| formula | space group | system | functional | remark | result | measured |
|---|---|---|---|---|---|---|
| tetragonal In1 K1 Se2 | I-42d | - | PBEsol | - | effective mass of electrons 0.24 mₑ | - |
| CuIn2 | P-3m1 | - | PET-OMat-S (machine-learned potential) | - | mean atomic volume 21.0 Å^3/atom | - |
| monoclinic O4 Se1 Zr1 | P2/m | at 7.5 GPa | PET-OMat-S (machine-learned potential) | - | mean atomic volume 12.1 Å^3/atom | - |
| rocksalt titanium nitride | - | - | PBEsol | - | mean atomic volume 9.3 Å^3/atom | volume = 9.51 Å³/atom (diffraction) |
| rutile titanium dioxide | - | -1.2% biaxial strain in the (110) plane | PET-OMat-S (machine-learned potential) | - | mean atomic volume 10.5 Å^3/atom | unstrained TiO2 (P42/mnm): volume = 10.39 Å³/atom (300 K, diffraction) |
| B1 cesium fluoride | - | +1.5% biaxial strain in the (001) plane | rev-vdW-DF2 | - | ΔE vs. the undeformed cell 2.132 meV per atom; mean in-plane stress σ<sub>∥</sub> (positive = tensile) 0.789 GPa | - |
| tetragonal Ag1 O6 Sc1 V2 | I-42m | - | PET-OMat-S (machine-learned potential) | without LO-TO splitting | ω<sub>max</sub>(Γ) 800 1/cm | - |
| SrCu2S2 | I4/mmm | - | PBEsol | - | ΔH<sub>f</sub> -0.96 eV/atom | - |
| tetragonal Co2 Ni1 Si6 | I4/mmm | -2.4% biaxial strain in the (001) plane | PBE | - | mean atomic volume 12.7 Å^3/atom | - |
| Ga5AlN6 | R3 | +1% uniaxial strain along [0001] | r2SCAN | - | cell parameter a 5.487 angstrom; length of lattice vector c 15.64 angstrom; calculated density 5.615 g/cm^3; mean NN distance 1.926 angstrom; d<sub>min</sub>(Ga–first shell) 1.943 angstrom; largest Ga–ligand distance in the first coordination shell 1.969 angstrom | - |
| hexagonal ordered Cd<sub>0.5</sub>Zn<sub>0.5</sub>O | P-6m2 | - | r2SCAN | - | ΔH<sub>f</sub> -1.28 eV/atom | - |
| tetragonal I1 Li1 O4 | I4<sub>1</sub>/a | - | PBEsol+D3 | - | effective mass of electrons 0.43 mₑ | - |